First-principles data

ordered Sn0.75Si0.25O2 [R-3], ε_biax = -0.5% in the (0001) plane
functional: DFT (PBEsol)
cell length a: 6.873 Å
c-axis lattice parameter: 8.841 Å
density ρ: 7.055 g/cm³
mean NN distance: 1.899 Å
shortest Si–neighbor distance in the first coordination shell: 1.828 Å
largest Si–ligand distance in the first coordination shell: 1.828 Å

alpha-SnSe
functional: DFT-LDA
E_f: -0.4 eV per atom
expt.: formation enthalpy = -21.7 kcal/mol (298 K, hot-zone calorimetry)

MgSnGe2N4 [Cm]
functional: PET-MAD-S 1.6 (machine-learned potential)
cell volume per atom: 13 Å³ per atom

Heusler AlMn2V
functional: DFT (PBEsol)
remark: doubtful
single-crystal elastic constant C12: 152.0 GPa
single-crystal elastic constant C44: 132.4 GPa
largest local spin magnetic moment μ_spin: 1.288 μ_B
Poisson's ratio (Voigt–Reuss–Hill average): 0.275
longitudinal wave speed c_L in a polycrystal: 7.331 km/s
aggregate shear-wave velocity V_S: 4.085 km/s
expt.: ordered moment = 1.5 μB (L21, for Mn, 298 K, neutron powder diffraction)

Pt2TaSi3 [Pmc2_1]
functional: r2SCAN meta-GGA
cell volume per atom: 15 Å³ per atom

WS2 [P6_3/mmc], ε_biax = +0.8% in the (0001) plane
functional: PBE+D3(BJ)
ε_⊥ (normal to the (0001) plane): -0.258 %

Al4Te2SeS [P3m1], +1.6% biaxial strain in the (0001) plane, other dimensions held
functional: PBE0@PBE
theoretical minimum direct band gap: 2.296 eV

SnPbBr4 [P4/nmm]
functional: rVV10
cell length a: 5.669 Å
c-axis lattice parameter: 11.66 Å
density ρ: 5.721 g/cm³
mean NN distance: 2.981 Å

Co [Fm-3m]
functional: DFT (PBE)
bulk modulus: 212 GPa
expt.: bulk modulus = 182 GPa (300 K)

NaLiTa2O6 [Cmmm]
functional: r2SCAN meta-GGA
remark: doubtful: it includes the strain energy of another functional's geometry
E_f: -2.9 eV per atom

Li6PBi [P-6m2], ε_biax = -0.75% in the (0001) plane
functional: DFT (PBE)
cell volume per atom: 18 Å³ per atom

ordered Mg0.5Zn0.5Se0.25Te0.75 [Pm], biaxially strained by +3% in the (001) plane, cell otherwise fixed
functional: MACE-MPA-0 (machine-learned potential)
E_strained − E_unstrained: 15.27 meV atom⁻¹
average of the two in-plane principal stresses (tension taken as positive): 2.494 GPa

CsCrSn3O8 [Cm]
functional: r2SCAN meta-GGA
magnetization M: 0.2 μB per atom

Fe2CoNi [Pmmm], +2% biaxial strain in the (001) plane
functional: EAM (force field)
cell volume per atom: 12 Å³ per atom

rhombohedral AlLaO3 [R-3c]
functional: DFT (PBE)
E − E(I4/mcm): -0.52 meV atom⁻¹

TaNbN2 [P-6], -1.5% biaxial strain in the (0001) plane, other dimensions held
functional: DFT (PBEsol)
remark: doubtful
DOS near E_F (about ±0.4 eV): 0.129 states/eV per atom

SnPbSr2O6 [P4/mmm], with the lattice vectors of Ba2PbSnO6
functional: DFT (PBEsol)
theoretical electronic band gap: 0.0 eV

TiSiO4 [R-3m]
functional: SevenNet-0+D3(BJ) (machine-learned potential)
cell volume per atom: 20 Å³ per atom

ordered CuCl0.5I0.5 [P3m1]
functional: SevenNet-0 (machine-learned potential)
E_f: -0.3 eV per atom

Re [P6_3/mmc], uniaxially strained by +3% along [0001], zero transverse strain
functional: DFT (PBEsol)
lowest q = 0 optical phonon frequency ν_opt (minus sign if imaginary): 81.21 cm⁻¹

PtAs2 [Pa-3]
functional: SevenNet-l3i5 (machine-learned potential)
cell volume per atom: 19 Å³ per atom
expt.: volume = 17.71 Å³/atom (diffraction)

ZnBe3O3Se [Pm], -1.5% uniaxial strain parallel to [100]
functional: HSE06@PBE
theoretical minimum direct band gap: 1.399 eV

Fe2PtNi5 [Pmm2], +3% uniaxial strain along [001]
functional: EAM (force field)
E_strained − E_unstrained: 2.781 meV atom⁻¹
uniaxial tensile stress (negative in compression): 2.808 GPa

Sn2Zn3Pt3 [Pm], +1.6% uniaxial strain parallel to [010]
functional: DFT (PBE)
cell volume per atom: 19 Å³ per atom

ZrTa4C5 [R-3m], +2.4% uniaxial strain along [0001]
functional: DFT (PBEsol)
DOS near E_F (about ±0.2 eV): 0.291 states/eV per atom
E_strained − E_unstrained: 8.661 meV atom⁻¹
uniaxial tensile stress (negative in compression): 10.36 GPa

W2MoO9 [P-3m1], -1.6% uniaxial strain along [0001]
functional: DFT (PBEsol)
remark: doubtful: the gap is so narrow that the bands may be inverted
hole effective mass (harmonic mean over directions): 1.675 mₑ

Ni2Fe [Cmmm], ε_biax = +1.5% in the (100) plane
functional: revTPSS
theoretical electronic band gap: 0.0 eV

GeSi2 [C2/m], uniaxially strained by +3% along [100], zero transverse strain
functional: Tersoff (force field)
E_strained − E_unstrained: 9.541 meV atom⁻¹
uniaxial tensile stress (negative in compression): 4.813 GPa

Si2N2O [Cmc21], at 10 GPa
functional: revPBE+D3
theoretical electronic band gap: 5.9 eV

rock-salt LiBr
functional: RPBE
theoretical electronic band gap: 4.9 eV
expt.: band gap = 7.6 eV (NaCl structure)

Ni4TiGeO8 [F-43m], +0.75% biaxial strain in the (111) plane
functional: rigid-ion Morse (force field)
E_strained − E_unstrained: 1.290 meV atom⁻¹
average of the two in-plane principal stresses (tension taken as positive): 2.623 GPa

Hf8C5 [R-3m], ε_biax = -1% in the (0001) plane
functional: SevenNet-0 (machine-learned potential)
E_strained − E_unstrained: 2.977 meV atom⁻¹
average of the two in-plane principal stresses (tension taken as positive): -3.158 GPa